DFT results

HSE gives the CaSbO₄ (110) surface (P1̄, triclinic) (11.4 Å film) a computed energy gap of 4.30 eV.
HSE12+SOC predicts that the PtLa₂N₂ (001) surface (I4/mmm, tetragonal) (12.6 Å film) has a computed energy gap of 0.24 eV.
r2SCAN+D4 predicts that the ordered GaP₀.₆As₀.₄ (100) surface (Imm2, orthorhombic) (7.8 Å film) has a computed energy gap of 1.45 eV. In experiments on bulk GaP0.6As0.4 (alloy, F-43m), the band gap is 2.1 eV (300 K).
optPBE-vdW gives Cs₅HF₄ (I4/m, tetragonal) a computed energy gap of 3.42 eV.
HSEsol gives a 2D slab of W₂NbS₄Te₂ (Cm, monoclinic) (1 layer) a computed energy gap of 0.00 eV.
HISS predicts that the InRh₂Ba (101̄0) surface (P6₃/mmc, hexagonal) (8.0 Å film) has a computed energy gap of 0.00 eV.
HSE gives Zn₂Ba (Imma, orthorhombic) a computed energy gap of 0.00 eV.
HSE predicts that Pd₅CoFe₄Ni₄ (Pm, monoclinic) has a computed energy gap of 0.00 eV.
HSE12s predicts that the BiCaKI₆ (112̄0) surface (P312, trigonal) (11.8 Å film) has a computed energy gap of 2.70 eV.
HSE predicts that Ga₂AlCd₃As₃Se₃ (Cm, monoclinic) has a computed energy gap of 1.36 eV.
GW (G0W0 from PBEsol) predicts that a 2D slab of LiO₂Cl (P4₂/ncm, tetragonal) (2 layers) (remark: doubtful) has a computed energy gap of 6.56 eV.
r2SCAN-L predicts that RuKS₃ (R3̄m, rhombohedral) has a computed energy gap of 0.00 eV.
HSE predicts that the (100) surface of In5P3As2 (C2) (14.1 Å film) has a computed energy gap of 1.46 eV. As measured, In5P3As2 (alloy, F-43m) has a band gap of 0.93 eV (film, 4 K, photoluminescence).
HSE predicts that CaAu2AgZn2 (P-3m1) has a computed energy gap of 0.00 eV.
HSE predicts that the MoZr₂Mg (110) surface (P4/mmm, tetragonal) (4.8 Å film) has a computed energy gap of 0.00 eV.
HSE gives the ZnCdMgSe₃ (112̄0) surface (P3m1, trigonal) (6.2 Å film) a computed energy gap of 2.88 eV.
GGA-PBEsol gives lithium thiogallate (LiGaS₂) (I4̄2d, tetragonal) a computed energy gap of 2.91 eV. Measurements on LiGaS2 (Pna21) find a band gap of 4.15 eV.
HSEsol predicts that PdNiPt₂Hf₄Ge₄ (Cm, monoclinic) has a computed energy gap of 1.07 eV.
r²SCAN gives the Mo₂TaTi (110) surface (P4mm, tetragonal) (11.1 Å film) a computed energy gap of 0.00 eV.
BLYP gives a (112̄0) surface slab of AlAg₂Ba (about 11 Å thick (on the ordered crystal's own axes), with Cu for the outermost Ag) a computed energy gap of 0.00 eV.
HISS+SOC predicts that the ScYTe₃ (010) surface (P2₁/m, monoclinic) (4.2 Å film) has a computed energy gap of 2.25 eV.
MVS predicts that the BiPbK (101̄0) surface (P6₃mc, hexagonal) (4.0 Å film) has a computed energy gap of 0.62 eV.
evGW@r2SCAN gives ordered Ba₀.₅Ca₀.₅As (P6̄m2, hexagonal) a computed energy gap of 0.92 eV.
GGA-PBEsol predicts that the NpSi (001) surface (Cmcm, orthorhombic) (10.2 Å film) has a computed energy gap of 0.00 eV.
LDA (VWN) gives the ReRb₂Cl₆ (111) surface (Fm3̄m, cubic) (23.0 Å film) (remark: not the ground state) a computed energy gap of 0.70 eV.
GW (G0W0 from r2SCAN) gives ordered Ga₀.₄Al₀.₆P (C2, monoclinic) a computed energy gap of 2.26 eV.
HSE predicts that a (10-10) film of CoNiGe (about 11 Å thick (on the ordered crystal's own axes), with Ir for the outermost Co) has a computed energy gap of 0.00 eV.
HSE predicts that PtCs₂F₄BrCl (I4mm, tetragonal) has a computed energy gap of 3.37 eV.
optPBE-vdW predicts that Ni2In3Bi (Fmm2) has a computed energy gap of 0.00 eV.
r²SCAN gives Ni₂Pt₂Pd₂Fe₃ (Cm, monoclinic) a computed energy gap of 0.00 eV.
GGA-PBEsol gives LaYO2Te (I4mm) a computed energy gap of 1.61 eV.
MS-B86bl gives AlPd₂Sc₄ (R3̄m, rhombohedral) a computed energy gap of 0.00 eV.